Computed values

formula & symmetry & system & method & remark & result & measured \\
\hline
WCu & P4/nmm, tetragonal & - & vdW-DF-cx & - & atomic volume 14.0 A^3/atom & - \\
ZrSnS2Se2 & Pm, monoclinic & 2D slab, 1 layer & PBE+D3(BJ) & doubtful & vacuum work function 5.98 eV & - \\
PtPdSi & I-4m2, tetragonal & Ge_Si defect, 1 in 8 & DFT (PBEsol) & - & lattice constant a 4.022 Å; unit-cell parameter c 5.673 Å; mean distance between the dopant and its 8 nearest neighbours 2.501 Å; relative variation of the volume per atom 0.871 % & - \\
Zn2ScInAl2O8 & C2/m, monoclinic & - & DFT (r2SCAN) & - & crystal density 5.165 g/cm^3; mean nearest-neighbour distance 1.962 Å; lattice constant a 10.39 Å; unit-cell parameter b 5.884 Å; unit-cell parameter c 6.074 Å; conventional unit-cell parameter β 125.2 ° & - \\
HgZn3S4 & P3m1 & - & Stillinger-Weber (force field) & - & atomic volume 21.1 A^3/atom & - \\
Si7P & Amm2, orthorhombic & middle pair & GFN1-xTB (tight binding) & - & pairwise interaction energy ΔE_int (positive = repulsive) 0.226 eV & - \\
RuCo & P3m1, trigonal & Fe_Co defect (site 1 of 4), 25% Fe & DFT (PBEsol) & - & DOS within ~0.4 eV of E_F 1.126 states/eV per atom; spin polarisation near the Fermi level -3.47 %; M_tot per cell 3.247 Bohr magnetons; maximum local spin moment 1.396 Bohr magnetons & - \\
ordered GaTe0.5Se0.5 & P-3m1, trigonal & - & PBE+D4 & - & calculated band gap 0.30 eV & GaTe0.5Se0.5 (alloy, monoclinic, C2/m): band gap 1.8 eV (nanostructure, photoluminescence) \\
InAlCTe & R3m & (11-20) surface, 7.7 Å film & HSE06@PBE & - & calculated direct gap E_g,dir 1.708 eV & - \\
W5MoN6 & Pmm2, orthorhombic & neutral V_W defect (site 3 of 3), 24-atom cell, from the pure elements & MACE-MPA-0 (machine-learned potential) & - & defect formation energy -0.33 eV & - \\
AuCdSn2(10-10) slab & P-3m1, trigonal & 15.6 Å film & DFT (PBEsol) & - & DOS within ~0.2 eV of E_F 0.376 states/eV per atom & - \\
HfPtSe3Te & Pm, monoclinic & - & optB88-vdW & - & incompressibility 35 GPa & - \\